formula & symmetry & case & method & remark & result & expt. \\
\hline
CrNb2Ti2N5 & R-3m & ordered, space group R-3m, 14% unlike pairs & r²SCAN & - & density of states within about 0.4 eV of the Fermi energy 0.417 states/eV per atom; spin polarisation of the electronic states near the Fermi level 2.12 %; maximum local spin moment 2.458 μ_B; energy measured from that of the R-3m ordering with an unlike-pair fraction of 29% 15.26 meV atom⁻¹ & - \\
Al6RuRh5 & Cmmm & - & optB86b-vdW & doubtful: it includes the strain energy of another functional's geometry & formation energy -1.03 eV per atom & - \\
Bi2Te3 & R-3m & - & PBEsol & - & cell volume per atom 32.3 Å³ per atom & volume 33.87 Å³/atom (diffraction) \\
chalcopyrite AlCuS2 & - & under biaxial strain of +2% in the (110) plane & HSE06 & - & calculated band gap E_g 3.05 eV & unstrained AlCuS2 (chalcopyrite, I-42d): band gap 3.35 eV \\
Al5Ga3PAs7 & Pm & under uniaxial strain of -0.8% in the [001] direction & HSE06 & - & cell length a 6.929 angstrom; lattice parameter b 4.001 angstrom; lattice parameter c 13.14 angstrom; D_calc 4.162 g/cm³; mean nearest-neighbour distance 2.428 angstrom; minimum first-shell distance around P 2.371 angstrom & - \\
IrCeGe3 & I4mm & - & HSE06 & - & magnetic moment per atom 0.20 μB/atom & - \\
YFe2Ge2 & I4/mmm & +2.25% biaxial strain in the (001) plane, other dimensions held & PBEsol+DMFT & - & largest paramagnetic-state d-shell local moment at long times 0.612 μ_B; maximum short-time (τ = 0) d-shell moment 1.842 μ_B; quasiparticle mass enhancement 1.665 & - \\
ZrCu2S3 & Cc & - & r²SCAN & - & hole effective mass (harmonic mean over directions) 0.761 m_e & - \\
CsLiO2 & C2/c & - & evGW0@r2SCAN & doubtful: the step to a band edge, which was taken from another method's bands, may not hold here & calculated band gap E_g 5.10 eV & - \\
ZnNa2Br4 & Cmmm & under biaxial strain of -1% in the (001) plane & PBEsol & - & calculated band gap E_g 3.21 eV & - \\
V5Te4 & I4/m & +2.25% shear strain between [001] and [110] & PBEsol & - & magnetic moment per atom 0.05 μB/atom & - \\
LuOBr & Pmmn & in the ScOBr lattice & HSE06+D3(BJ) & - & calculated band gap E_g 5.56 eV & - \\
PbBi2S4 & R-3m & -3% biaxial strain in the (0001) plane & GW (G0W0 from r2SCAN) & - & calculated band gap E_g 1.35 eV & - \\
Al3Ru2Nb & P4/mmm & - & LDA & - & density of states within about 0.2 eV of the Fermi energy 0.706 states/eV per atom & - \\
Li3AsO4 & P-43n & +3% biaxial strain in the (001) plane & LDA & - & calculated direct gap E_g,dir 3.860 eV & - \\
TaW5Mo & Fmm2 & -1.5% biaxial strain in the (001) plane & PBEsol & - & density of states within about 0.2 eV of the Fermi energy 0.425 states/eV per atom; energy difference ΔE with respect to the unstrained lattice 12.14 meV atom⁻¹; avg. in-plane stress (+ = tension) -8.319 GPa & - \\